DFT results

MnFe4Al3 (P4/mmm) (+2% uniaxial strain along [001], other dimensions held) was studied in HISS (remark: doubtful: the cell isn't fully relaxed), where its computed energy gap equals 0.00 eV.
potassium hexafluorobismuthate (#148) was studied in DFT (PBEsol), where its shear modulus (VRH average) equals 6.55 GPa, its Hill-averaged Young's modulus equals 16.89 GPa, its C$_{11}$ equals 24.98 GPa, its C$_{12}$ equals 11.26 GPa and its C$_{13}$ equals 5.86 GPa.
Within WC, rhombohedral lanthanum zirconium nitride (LaZrN$_{2}$) (R$\bar{3}$m) (biaxially strained by +0.75% in the (0001) plane) is found to have a N(E) within ~0.2 eV of E$_{F}$ of 0.275 states/eV per atom and a Fermi velocity averaged over the Fermi surface of 7.249 10⁵ m/s.
hexagonal U$_{2}$Ru$_{3}$Al intermetallic (P6$_{3}$/mmc) was studied in HSE06 hybrid DFT, where its N(E) within ~0.4 eV of E$_{F}$ equals 0.910 states/eV per atom.
Within PET-OMat-S (machine-learned potential), tetragonal Sr$_{2}$Pd$_{3}$ZnGa$_{4}$ intermetallic (P$\bar{4}$m2) is found to have a lowest Γ-point phonon frequency excluding acoustic modes (imaginary reported as negative) of 25.67 1/cm.
Within GFN1-xTB (tight binding), tetragonal Ge$_{9}$Si$_{2}$Sn (P$\bar{4}$m2) is found to have a C$_{44}$ of 37.62 GPa, a VRH Poisson's ratio of 0.303, a Vickers hardness (empirical model) of 4.721 GPa, an isotropic aggregate V$_{P}$ of 4.862 km/s, a shear sound speed (polycrystalline) of 2.585 km/s and a Debye temperature derived from elastic moduli of 296.1 K.
Within HISS+SOC, In2GaAlAs4 (I-42m) is found to have a computed E$_{g}$ (direct) of 1.284 eV.
scheelite GeHfO$_{4}$ was studied in HSE06 hybrid DFT, where its E$_{onset}$ (α = 10 μm⁻¹) equals 6.584 eV, its spectral reflectance at 589 nm equals 10.97 %, its real part of the complex refractive index at 589 nm equals 1.990, its extinction coefficient at 589 nm equals 0.000, its real part of the complex refractive index at 193 nm equals 2.534 and its extinction coefficient at 193 nm equals 0.038.
rhombohedral Al$_{2}$C$_{2}$Mo$_{5}$N (R$\bar{3}$m) (at a pressure of 5 GPa) was studied in r2SCAN meta-GGA, where its V/N equals 12.4 Å^3/atom.
Within MVS, tetragonal NbMoPt$_{6}$ intermetallic (P4/mmm) is found to have a N(E) within ~0.2 eV of E$_{F}$ of 0.657 states/eV per atom, a spin polarisation near the Fermi level of 74.67 % and a largest local spin magnetic moment μ$_{spin}$ of 2.107 μ_B.
Within rVV10, triclinic C$_{4}$H$_{12}$F$_{4}$O$_{2}$Se$_{2}$Sn$_{2}$ (P$\bar{1}$) is found to have a conduction-band effective mass of 1.20 m₀.
triclinic C$_{10}$Mn$_{2}$O$_{10}$Zn (P$\bar{1}$) was studied in rVV10 (remark: without LO-TO splitting), where its ω$_{max}$(Γ) equals 2047 1/cm.
Within HSE06 hybrid DFT, monoclinic BiC$_{3}$N$_{6}$Y (Cm) is found to have a computed E$_{g}$ (direct) of 3.181 eV and an optical transition energy (median) of 6.420 eV.
Within DFT (PBEsol), tetragonal neptunium iron silicide (NpFe$_{2}$Si$_{2}$) (I4/mmm) (biaxially strained by +1.5% in the (001) plane) is found to have a lowest Γ-point phonon frequency excluding acoustic modes (imaginary reported as negative) of 99.35 1/cm.
monoclinic AlAsGa$_{2}$In$_{2}$P$_{4}$ (Cm) (uniaxial strain ε = +1.2% along [100]) was studied in PET-OMat-S (machine-learned potential), where its V/N equals 23.6 Å^3/atom.
tellurite (O$_{2}$Te) (at a pressure of 2 GPa) was studied in DD-r2SCANH, where its computed E$_{g}$ (direct) equals 3.833 eV. Experiment gives O2Te (Pbca) at ambient pressure an optical gap of 3.7 eV (optical absorption).